First-principles data

* orthorhombic Ba₂Ga₂O₅ (#46), at the lattice parameters of Ba₂In₂O₅: PBEsol median of the energy distribution of optical transitions 5.944 eV
* monoclinic Al₂SSe₂ (#9), -1% strain applied along the [001] axis: r2SCAN volume 24.2 Å^3/atom
* orthorhombic TiFe₆Ge₆ (#71): PBEsol volume 12.9 Å^3/atom [lab value: TiFe6Ge6 (P6/mmm): volume = 13.37 Å³/atom (diffraction)]
* cubic Rb₂LiNiF₆ (#225), ferromagnetic (111) planes stacked antiferromagnetically: AM05 (remark: doubtful: it includes the strain energy of another functional's geometry) energy with respect to the ferromagnetically initialized state 14.11 meV per Ni atom
* RbHg2ScTe4 (I222): r2SCAN crystallographic density D_x 5.408 g/cm3, mean distance to the closest neighbouring atom 2.841 angstrom, a-axis lattice constant 7.340 angstrom, b-axis lattice constant 9.093 angstrom, unit-cell parameter c 9.588 angstrom, Sc-site bond length averaged over the 4 nearest neighbours 2.817 angstrom
* Cd4SnSiO8 (P2/m): LAK electron effective mass 0.20 mₑ
* GaAlBi2 (Pmm2): r2SCAN maximum distance from Ga to its first-shell neighbors 2.754 angstrom
* Ga4NPAs2 (C2): GFN1-xTB (tight binding) energy relative to the P-4m2 ordering 6.167 meV atom⁻¹
* cubic Ba₆MgPbO₂ (#225): AM05 density of states within about 0.2 eV of the Fermi energy 0.980 states/eV per atom
* trigonal CaMgCo₂Si₂ (#164), at 9 gigapascals: LDA computed band gap E_g 0.00 eV
* Hf6N6TeS2 (P-31m): r2SCAN c33 275.6 GPa, c44 94.02 GPa, isotropic Poisson ratio (VRH) 0.283, longitudinal wave velocity of the polycrystalline aggregate 5.306 km/s, transverse wave speed c_T in a polycrystalline solid 2.917 km/s, θ_D from the mean sound velocity 392.4 K
* monoclinic ScLaRu₂O₆ (#12): PBEsol formation energy from the elements -1.88 eV per atom
* cubic Lu₃InC (#221), (110)-plane biaxial strain: -0.8%: PET-OMat-S (machine-learned potential) volume 21.6 Å^3/atom
* Sr4PBiSe (I4mm): vdW-DF-cx volume 36.5 Å^3/atom
* trigonal ZnO (#156), (0001)-plane biaxial strain: +3.6%: PET-OMAD-S (machine-learned potential) elastic strain energy 20.55 meV atom⁻¹, average in-plane normal stress (+ tensile, − compressive) 7.535 GPa
* rhombohedral Ba₂SrCu₃As₃ (#155): r2SCAN+D3(BJ)-ATM computed band gap E_g 0.00 eV
* tetragonal ZrTiMoCo (#99): PBEsol+DMFT largest persistent d-electron local moment in the paramagnet 0.284 Bohr magnetons, largest unscreened (instantaneous) d-shell local moment 1.757 Bohr magnetons, quasiparticle mass enhancement 1.302
* tetragonal MnFe₂PtNi₂ (#99), (001)-plane biaxial strain: +2%: PBEsol+SOC (remark: doubtful) total magnetic moment per atom 0.00 μB/atom
* YNbN2 (P3m1), P3m1 order with 12% unlike pairs: v2-sregTM computed band gap E_g 0.00 eV
* orthorhombic Y₂S₂Se (#44): r2SCAN volume 27.1 Å^3/atom
* monoclinic ZrTiTe₄ (#10), (100)-plane biaxial strain: +2.4%: HSE06+D3(BJ) computed band gap E_g 0.00 eV
* triclinic Bi₂SnTeSe₄ (#1): GW (G₀W₀@HSE06) computed direct band gap 1.546 eV
* orthorhombic TiNbRu₂Co₂ (#44), (010)-plane biaxial strain: +0.75%: MACE-MPA-0 (machine-learned potential) elastic strain energy 1.445 meV atom⁻¹, average in-plane normal stress (+ tensile, − compressive) 2.171 GPa
* BaCa3Sn2Sb4 (C2), at 1 GPa: SevenNet-l3i5 (machine-learned potential) volume 31.2 Å^3/atom